Simulation summary

formula  symmetry  functional  cell volume per atom [A^3/atom]  measured
high-temperature tetragonal La<sub>2</sub>NiO<sub>4</sub>  -  r2SCAN  13.4  volume = 13.61 Å³/atom (diffraction)
FeSn2  I4/mcm  PBE  19.1  volume = 18.92 Å³/atom (295 K, diffraction)
cubic cesium manganese trichloride  -  r2SCAN+U+rVV10  26.4  CsMnCl3 (R3m): volume = 28.11 Å³/atom (diffraction)
K6MoPO6F5  P3m1  r2SCAN  17.1  -
RbSrAs (rubidium strontium arsenide)  P4/nmm  r2SCAN  39.7  -
Be<sub>4</sub>Co<sub>3</sub>S<sub>7</sub> (beryllium cobalt sulfide)  I-4m2  r2SCAN  15.8  -
Ba<sub>2</sub>SrAlO<sub>4</sub>F  P4/nmm  r2SCAN  18.2  -
LiF  Fm-3m  r2SCAN  7.9  volume = 8.17 Å³/atom (diffraction)
RaSrB<sub>2</sub>O<sub>5</sub>  P4/nbm  r2SCAN  13.1  -
Li<sub>3</sub>Co<sub>5</sub>Fe<sub>2</sub>Se<sub>10</sub> (lithium cobalt iron selenide)  P-4m2  r2SCAN  22.0  -
Sc<sub>2</sub>CBr  R3m  r2SCAN  17.1  -
YMnSi (yttrium manganese silicide)  P4/nmm  r2SCAN  19.3  -
BaCaSiO<sub>4</sub>  I-4  r2SCAN  16.8  BaCaSiO4 (P63mc): volume = 13.17 Å³/atom (diffraction)
Ba<sub>2</sub>Co<sub>2</sub>O<sub>5</sub> (barium cobalt oxide)  P4/mmm  r2SCAN  13.9  -
Mn4AsCl5  I41/amd  r2SCAN+U  22.2  -
Heusler Fe<sub>2</sub>TiSi  -  r2SCAN  11.2  -